DFT results

C8H4N2S2 (P21/c, no. 14), pressure: 1.5 GPa
functional: r²SCAN+D3(BJ)
remark: doubtful
electron effective mass: 4.03 m_e

Hf4ZrS6Se4 (P3m1, no. 156)
functional: PET-OMat-S+D3(BJ) (machine-learned potential)
arithmetic mean of the Voigt and Reuss shear moduli: 28.45 GPa
E_VRH: 69.36 GPa
elastic tensor component C11: 129.8 GPa
elastic tensor component C12: 29.09 GPa
elastic tensor component C13: 11.05 GPa
elastic tensor component C33: 51.15 GPa

LaY2O4 (Cmcm, no. 63)
functional: PBEsol
electronic density of states near the Fermi level (within about 0.4 eV): 0.240 states/eV per atom
arithmetic mean of the Voigt and Reuss shear moduli: 73.69 GPa
E_VRH: 190.3 GPa
ν (Hill average): 0.291
polycrystalline P-wave velocity: 6.327 km/s
transverse elastic wave velocity in the polycrystal: 3.435 km/s

Sc4SbS2 (Cmcm, no. 63), (001)-plane biaxial strain: -4.5%
functional: PBEsol
electronic density of states near the Fermi level (within about 0.4 eV): 0.573 states/eV per atom
energy difference ΔE with respect to the unstrained lattice: 36.82 meV atom⁻¹
mean in-plane stress σ∥ (positive = tensile): -6.775 GPa

NbO (P-6m2)
functional: MACE-MPA-0 (machine-learned potential)
V/N: 11 Å³ per atom
experiment: NbO (Pm-3m): volume 12.44 Å³/atom (diffraction)

Ti6In2N (P-3m1, no. 164), pressure: 3 GPa
functional: r2SCAN
V/N: 16 Å³ per atom

MoMn2Ga (Fm-3m, no. 225)
functional: BEEF-vdW
remark: doubtful
enthalpy of formation: 0.0 eV atom⁻¹

Tl3AsS3 (R3m, no. 160), (0001)-plane biaxial strain: -0.8%
functional: PBEsol
energy difference ΔE with respect to the unstrained lattice: 0.396 meV atom⁻¹
mean in-plane stress σ∥ (positive = tensile): -0.286 GPa

Ni5Sn (R32, no. 155), ferromagnetic
functional: PBEsol
a: 4.412 Å
unit-cell parameter c: 12.55 Å
ρ: 9.703 g/cm³
avg. NN distance rNN: 2.506 Å

Ga4AsSb3 (I-42m, no. 121)
functional: revTPSS
enthalpy of formation: -0.1 eV atom⁻¹

CuCdHgGaTe4 (I-4, no. 82)
functional: PET-OMAD-S (machine-learned potential)
wavenumber of the lowest-lying optical phonon at the Brillouin zone centre (negative if imaginary): 34.60 cm^-1

ScPt2Ga7 (I4/mmm, no. 139)
functional: r2SCAN
enthalpy of formation: -0.6 eV atom⁻¹

HfCrN (P4/nmm), -1% uniaxial strain along [001]
functional: r2SCAN
avg. transverse strain εT: 0.213 %

CFC-13 (CClF3) (Cmc21, no. 36), pressure: 3 GPa
functional: r²SCAN+D3(BJ)
remark: doubtful
a: 6.610 Å

MgCu2F6 (P-31m, no. 162)
functional: r2SCAN
enthalpy of formation: -2.4 eV atom⁻¹

TaNO (C2/m), +1.5% shear strain between [100] and [010]
functional: HSE06
theoretical band gap: 3.3 eV
experiment: unstrained TaNO (C2/m): optical gap 2.15 eV (roughly, at an unstated temperature)

PdNi2Cu2In (P3m1, no. 156)
functional: r2SCAN
V/N: 13 Å³ per atom

carbon dioxide (CO2) (P42/mnm, no. 136), pressure: 1.5 GPa
functional: PBEsol+D3(BJ)
electron effective mass: 0.81 m_e

NbMn8Co3 (P3m1, no. 156)
functional: SevenNet-l3i5 (machine-learned potential)
arithmetic mean of the Voigt and Reuss shear moduli: 61.44 GPa
E_VRH: 164.6 GPa
elastic tensor component C11: 274.9 GPa
elastic tensor component C12: 152.9 GPa
elastic tensor component C13: 98.95 GPa
elastic tensor component C33: 288.8 GPa

Fe4CoGa5 (P4/mmm), +2% biaxial strain in the (001) plane
functional: PBEsol+DMFT
largest long-lived d-shell local moment in the paramagnetic state: 0.775 μB
largest unscreened (instantaneous) d-shell local moment: 1.847 μB
quasiparticle mass renormalization: 1.855

Lu2TaN3O (Immm, no. 71)
functional: HSE06
wavenumber of the lowest-lying optical phonon at the Brillouin zone centre (negative if imaginary): -266.6 cm^-1

C5H4F2OS2 (C2/c), +1% biaxial strain in the (100) plane
functional: HSE06+D3
a: 13.83 Å
unit cell dimension b: 7.875 Å
unit-cell parameter c: 7.393 Å
ρ: 1.612 g/cm³
avg. NN distance rNN: 1.281 Å
shortest H–X distance (X in the first shell): 1.087 Å

MnP-type PdGe (Pnma), -3.6% biaxial strain in the (001) plane
functional: WC
electronic density of states near the Fermi level (within about 0.2 eV): 0.316 states/eV per atom

CdSn3Se4 (R-3m), R3m order with 12% unlike pairs
functional: PBEsol
total energy with respect to the R-3m-ordered phase: -6.567 meV atom⁻¹

lead telluride (PbTe) (P63mc, no. 186), in the unit cell of HgTe
functional: PBE0
remark: doubtful
theoretical Eg (direct): 1.272 eV
experiment: unstrained PbTe (rocksalt, Fm-3m): smallest direct gap 0.32 eV (300 K)

Ca2Ni6SnC (R-3m, no. 166), (0001)-plane biaxial strain: +2.4%
functional: vdW-DF3-opt2
remark: doubtful: the average over energy may be far from the value at the Fermi level itself, and can even change the other way
electronic density of states near the Fermi level (within about 0.2 eV): 0.574 states/eV per atom

VPSe (Immm), +1.5% biaxial strain in the (001) plane
functional: PBEsol+DMFT
largest long-lived d-shell local moment in the paramagnetic state: 0.468 μB
largest unscreened (instantaneous) d-shell local moment: 1.873 μB
quasiparticle mass renormalization: 1.425

Ta16Cu2Au2AlGa3 (I422, no. 97)
functional: r2SCAN
electronic density of states near the Fermi level (within about 0.4 eV): 0.609 states/eV per atom

Nb2NiSb (P21/m, no. 11)
functional: PBEsol+DMFT
theoretical band gap: 0.0 eV

In2Ga3P5 (Imm2, no. 44), (100)-plane biaxial strain: +0.8%
functional: DD-RSH-CAM
theoretical band gap: 1.8 eV
experiment: Ga0.6In0.4P (alloy, F-43m): optical gap 1.85 eV (approximate, 3.5-4 nm film made by ion implantation on GaP(111), optical absorption)

C14H16Cl2N2O6 (P-1), at 1.5 GPa
functional: r²SCAN+rVV10
V/N: 9 Å³ per atom
experiment: C14H16Cl2N2O6 (P-1) at ambient pressure: volume 9.91 Å³/atom (180 K, diffraction)

Ta5WRu4 (P4/mmm, no. 123)
functional: r²SCAN+SOC
electronic density of states near the Fermi level (within about 0.2 eV): 0.936 states/eV per atom